With WC, we obtain for CoPd2Ni3(010) surface (Amm2, orthorhombic) (5.6 Å thick film) (remark: doubtful: it includes the strain energy of another functional's geometry) a specific surface energy of 2.42 J/m2.

With SevenNet-l3i5 (machine-learned potential), we obtain for BaSeS3(001) surface (P21/m, monoclinic) (13.6 Å thick film) a specific surface energy of 0.10 J/m2.

With GGA-PBE, we obtain for NiCuAl2(110) surface (P4/mmm, tetragonal) (8.2 Å thick film) (remark: doubtful: it includes the strain energy of another functional's geometry) a specific surface energy of 1.24 J/m2.

With revPBE+D3(BJ), we obtain for the (100) surface of HInO2 (Pmn21) (8.1 Å film) (remark: doubtful: it includes the strain energy of another functional's geometry) a specific surface energy of 1.55 J/m2.

With r²SCAN, we obtain for the (110) surface of cristobalite-like GeSe2 (I-42d) (6.1 Å film) (remark: doubtful: it includes the strain energy of another functional's geometry) a specific surface energy of 0.55 J/m2.

Calculations on HfTiN(010) surface (Cmmm, orthorhombic) (11.3 Å thick film) with GGA-PBEsol (remark: doubtful: it includes the strain energy of another functional's geometry) yield a specific surface energy of 2.99 J/m2.

Calculations on Ru2HgSi(110) surface (P4/mmm, tetragonal) (8.3 Å thick film) with PET-OMat-S (machine-learned potential) yield a specific surface energy of 1.41 J/m2.

With GGA-PBE, we obtain for Ni3Sn(100) surface (Pmmn, orthorhombic) (4.3 Å thick film) a specific surface energy of 1.32 J/m2.

With GGA-PBEsol, we obtain for ordered Sn0.5Ge0.5S0.5Te0.5(11-20) surface (R3m, rhombohedral) (8.2 Å thick film) a specific surface energy of 0.28 J/m2.

Calculations on the (0001) surface of alpha-quartz SiO2 (P3221) (9.2 Å film) with Vashishta (force field) yield a specific surface energy of 0.35 J/m2. Experimentally, SiO2 (quartz, P3121) has a mean surface energy of 0.78 J/m² (powder).

Calculations on NiAs-type chromium monotelluride(10-10) surface (14.0 Å thick film) with r²SCAN (remark: doubtful: it includes the strain energy of another functional's geometry) yield a specific surface energy of 0.39 J/m2.

With r2SCAN+SOC, we obtain for ordered W0.5Mo0.5Si2(110) surface (Imma, orthorhombic) (7.8 Å thick film) (remark: doubtful: it includes the strain energy of another functional's geometry) a specific surface energy of 2.58 J/m2.

Calculations on the (010) surface of TaNbB2 (Amm2) (9.8 Å film) with GGA-PBEsol yield a specific surface energy of 4.35 J/m2.

Calculations on lithium tantalate(100) surface (Cmcm, orthorhombic) (13.2 Å thick film) with GGA-PBEsol yield a specific surface energy of 0.18 J/m2.

Calculations on RuRhAl2(110) surface (P4/mmm, tetragonal) (8.4 Å thick film) with PW91 (remark: doubtful: it includes the strain energy of another functional's geometry) yield a specific surface energy of 2.11 J/m2.

With GGA-PBEsol, we obtain for CoCu3(001) surface (Cmcm, orthorhombic) (7.0 Å thick film) a specific surface energy of 2.12 J/m2.

With r²SCAN, we obtain for Cu3Au-type Pt3Zn(111) surface (8.9 Å thick film) (remark: doubtful: it includes the strain energy of another functional's geometry) a specific surface energy of 1.51 J/m2.

With GGA-PBEsol, we obtain for the (110) surface of zinc-blende InP (F-43m) (8.3 Å film) a specific surface energy of 0.69 J/m2. As measured, the (110) surface of InP (F-43m) has a surface energy of 0.86 J/m² (single crystal, (110) face, indentation bend fracture).

With MEAM (force field), we obtain for molybdenum(110) surface (Im-3m, cubic) (11.2 Å thick film) a specific surface energy of 2.84 J/m2. In the lab, Mo (Im-3m) shows a mean surface energy of 3 J/m².

With vdW-DF-cx, we obtain for MnP-type rhodium germanide(001) surface (9.7 Å thick film) (remark: doubtful: it includes the strain energy of another functional's geometry) a specific surface energy of 1.91 J/m2.

Calculations on Tl2As2TiS6(10-10) surface (P-3, trigonal) (17.2 Å thick film) with GGA-PBE yield a specific surface energy of 0.25 J/m2.

Calculations on ordered Hf0.5Zr0.5N(110) surface (P4/mmm, tetragonal) (9.1 Å thick film) with PET-MAD-S 1.6 (machine-learned potential) yield a specific surface energy of 1.39 J/m2.

With SCC-DFTB (tight binding), we obtain for 4H-silver(0001) surface (P63/mmc, hexagonal) (11.7 Å thick film) a specific surface energy of 1.08 J/m2. As measured, Ag (Fm-3m) has a mean surface energy of 1.14 J/m² (crystal-vapour).

With PET-OMAD-S (machine-learned potential), we obtain for YLiSi(10-10) surface (P-62m, hexagonal) (6.0 Å thick film) a specific surface energy of 1.39 J/m2.

Calculations on manganese antimonide(11-20) surface (P63/mmc, hexagonal) (4.0 Å thick film) with GGA-PBE (remark: doubtful: it includes the strain energy of another functional's geometry) yield a specific surface energy of 0.66 J/m2.

With DFT-LDA, we obtain for the (11-20) surface of Sc2Al (P63/mmc) (4.9 Å film) (remark: doubtful: it includes the strain energy of another functional's geometry) a specific surface energy of 1.40 J/m2.

With EAM (force field), we obtain for CoAg(11-20) surface (R-3m, rhombohedral) (5.3 Å thick film) a specific surface energy of 1.34 J/m2.

With GGA-PBEsol, we obtain for NiAgCu2(010) surface (P21/m, monoclinic) (5.3 Å thick film) a specific surface energy of 1.66 J/m2.

With GGA-PBE, we obtain for the (0001) surface of rhombohedral Sb (R-3m) (3.7 Å film) a specific surface energy of 0.15 J/m2.

With EAM (force field), we obtain for AgCuAl2(100) surface (Imm2, orthorhombic) (4.4 Å thick film) a specific surface energy of 1.35 J/m2.

With PBEsol+D3, we obtain for wurtzite gallium nitride(10-10) surface (P63mc, hexagonal) (8.3 Å thick film) a specific surface energy of 2.07 J/m2.

With Tersoff (force field), we obtain for cubic gallium arsenide(110) surface (10.2 Å thick film) a specific surface energy of 0.92 J/m2. As measured, it has a surface energy of 0.76 J/m² ((110) face, fracture surface energy).